First-principles data

Crystal  Space group  measured  Method  Remark  Computed bandgap energy [eV]
Ag1 Cu1 Mg1 Se1 Si1 Te3  Pc  -  HSE06  -  1.92
BaAl2C2  I4/mmm  -  HSE06  -  0.88
Al2 Cu1 Li1 Te4  I-4  -  HSE06  -  2.62
Al7 Fe1 Nb8 O32  Pm  -  HSE06  -  4.01
CsTaS3  P21  -  DD-r2SCANH with spin-orbit coupling  -  1.64
Mo4 Po1 Te7  P-3m1  -  HSE06  -  1.17
Fe3 Mn1 O8 Zn2  C2/m  -  r2SCAN+U  -  1.04
As1 Cs4 O3  R-3m  -  HSE06  -  0.00
SrPd3S4  Pm-3n  -  HSE06  -  0.00
Nd3Si6N11  P4bm  -  HSE06  4f levels left out  4.15
As1 Cl13 P1 Sb1  Cmc21  -  HSE06  -  3.08
Co2 Cs4 Mo2 N7  P-1  -  HSE06  -  1.39
YCu3S3  R-3  YCu3S3 (trigonal, P-3): band gap 1.78 eV (conductivity)  HSE06  -  2.21
Ni1 Pt1 Si1  Pnma  Ni1 Pt1 Si1 (P-62m): band gap 0 eV (metallic, no gap)  r2SCAN  -  0.00
LiTeO2Br  P21/m  -  G0W0 with spin-orbit coupling  -  4.12
Ag2MoO4  Fd-3m  optical gap 3.38 eV (the highest of five samples, the lowest being 3.30 eV, at an unstated temperature, by diffuse reflectance, on a powder)  DD-r2SCANH with spin-orbit coupling  -  4.18
B1 H1 P1  R3m  -  HSE06  -  2.78
In2 S2 Se1  I41md  -  HSE06  -  2.70
In2 K1 Sc3 Se6  Cmcm  -  HSE06  -  1.16
Na2 Os4 P2 Si2 Th1  P4/nmm  -  HSE06  -  0.00
Mg3Pt6Ga2Bi  I4/mmm  -  r2SCAN  -  0.00
NbSe2 (niobium diselenide)  Pm  NbSe2 (P63/mmc): band gap 0 eV (a metal, no gap)  r2SCAN+rVV10  -  0.00
O7 Si4  C2/c  -  r2SCAN  -  6.09
ordered Sb2Te0.5Se2.5  P21/c  -  HSE06  -  1.31
Cl1 Cu2 O4 Ta1  P-1  -  r2SCAN+U+rVV10  -  1.71
LaOI  R-3m  LaOI (P4/nmm): band gap 4.82 eV (powder, diffuse reflectance)  HSE06  -  3.36
Ta4FeRu2  I4/mmm  -  r2SCAN  -  0.00
ordered In0.75Al0.25N  Pmn21  -  DD-RSH-CAM with spin-orbit coupling  -  1.83
Al5 Cu1 Ga4 N32 V8 Zn14  P1  -  HSE06  -  2.61
Cu1 Gd1 O3  R-3c  -  HSE06  -  2.08
triclinic magnesium pyrovanadate  -  -  HSE06  -  4.32
Ca3BeV12O32  P1  -  HSE06  -  2.41